Simulation summary

* Cd$_{4}$As$_{3}$P$_{5}$ [P2]: r2SCAN K$_{0}$ 50 GPa
* lithium barium antimonide (LiBaSb) [P-6m2]: PBEsol K$_{0}$ 32 GPa
* strontium palladium gold silicide (SrPdAuSi$_{2}$) [I-4m2]: HSE06 K$_{0}$ 99 GPa
* fluorite-type PtIn$_{2}$: r2SCAN K$_{0}$ 109 GPa
* MgTiO3 [Cmc21]: PBEsol K$_{0}$ 165 GPa; vs experiment: MgTiO3 (R-3): bulk modulus = 161 GPa (single crystal, high-pressure single-crystal X-ray diffraction)
* half-Heusler NbIrSn: PBEsol K$_{0}$ 190 GPa
* zinc platinum arsenide (ZnPtAs) [F-43m]: N12 K$_{0}$ 129 GPa
* Zr3Au2Ga [P4/mmm]: PET-OMat-S (machine-learned potential) K$_{0}$ 117 GPa